Simulation summary

crystal, space group, case, method, remark, result, observed
RuPtGa2, P4/mmm, -, LAK, -, mean atomic volume 14.5 Å³ per atom, -
ScIn3AlN5, R3m, -, r2SCAN+D3(BJ), doubtful, static k value 11.9, -
TlSrBaRbI6, No. 146, -, r2SCAN, -, maximum phonon frequency at Γ (simulation cell) 116.5 1/cm; mixing energy relative to RbBa2TlI6 and RbSr2TlI6 in the R3 structure 1.480 meV/atom, -
Pb2BaBr5Cl, No. 8, -, r2SCAN, doubtful, m_h* (harmonic average over directions) 4.652 m0, -
Cd2GaBiO6, R3, -, MACE-MPA-0 (machine-learned potential), -, single-crystal elastic constant C44 46.25 GPa; ν (Hill average) 0.337; longitudinal acoustic velocity (polycrystalline average) 5.115 km/s; transverse acoustic velocity v_T in polycrystalline form 2.536 km/s; elastic Debye temperature θ_D 362.2 K, -
InAg2BSe4, No. 82, -, WC, -, m_h* (harmonic average over directions) 0.653 m0, -
SrCa2I6, No. 189, -, PBEsol, doubtful, m_h* (harmonic average over directions) 2.930 m0, -
Cd2SnO4, Pbam, "+2.4% biaxial strain in the (100) plane, other dimensions held", PBEsol, without LO-TO splitting, highest phonon wavenumber at q = 0 (without LO–TO splitting) 562 1/cm, -
Ni2CuCo, No. 10, -, MACE-MPA-0 (machine-learned potential), -, Voigt–Reuss–Hill shear modulus 87.51 GPa; modulus of elasticity (Hill average) 227.1 GPa; maximum phonon frequency at Γ (simulation cell) 273.1 1/cm; mixing energy relative to CoNi3 and CoCu3 in the R-3m structure 25.14 meV/atom; ν (Hill average) 0.297; longitudinal acoustic velocity (polycrystalline average) 5.827 km/s, -
HfScN, No. 187, -, r2SCAN, -, "DOS near E_F (about ±0.2 eV) 0.342 states/eV per atom; free-carrier plasma energy averaged over all directions 2.444 eV; bare in-plane plasma frequency ω_p,ab 2.595 eV; c-axis Drude plasma frequency 2.110 eV; ρ_0λ averaged over transport directions 29.87 10⁻¹⁶ Ω m²; (ρλ)_ab 28.82 10⁻¹⁶ Ω m²", -
BaRaSr4S6, C2/m, -, HSE06, -, calculated density 4.224 g/cm^3; average nearest-neighbour interatomic distance 3.063 Å; lattice parameter a 22.81 Å; b lattice parameter 4.372 Å; cell parameter along the c axis 7.575 Å; β (conventional cell) 109.4 °, -
hexagonal-diamond Ge, P63/mmc, +4.5% shear strain between [0001] and [11-20], MACE-MPA-0+D3(BJ) (machine-learned potential), without LO-TO splitting, highest phonon wavenumber at q = 0 (without LO–TO splitting) 285 1/cm, "unstrained Ge (4-layer polytype, P63/mmc): highest zone-centre phonon 299 cm⁻¹ (powder, Raman)"
TaN, P-62m, +1.6% biaxial strain in the (0001) plane, HSE06, -, DOS near E_F (about ±0.2 eV) 0.070 states/eV per atom; E_strain 13.09 meV/atom; average in-plane stress (tensile positive) 11.40 GPa, -
Nb2O2IBr3, No. 1, +1% uniaxial deformation along [010], r2SCAN+D3(BJ), -, E_strain 0.740 meV/atom; uniaxial normal stress (compression negative) 0.984 GPa, -
Al3Rh2Mo, No. 123, -, PET-MAD-S 1.6 (machine-learned potential), -, Voigt–Reuss–Hill shear modulus 78.59 GPa; modulus of elasticity (Hill average) 205.4 GPa; single-crystal elastic constant C11 287.5 GPa; single-crystal elastic constant C12 108.8 GPa; single-crystal elastic constant C13 149.6 GPa; single-crystal elastic constant C33 209.3 GPa, -
MoGaN2, P3m1, -, LDA, -, DOS near E_F (about ±0.2 eV) 0.545 states/eV per atom; mean magnitude of the group velocity on the Fermi surface 3.214 10⁵ m/s, -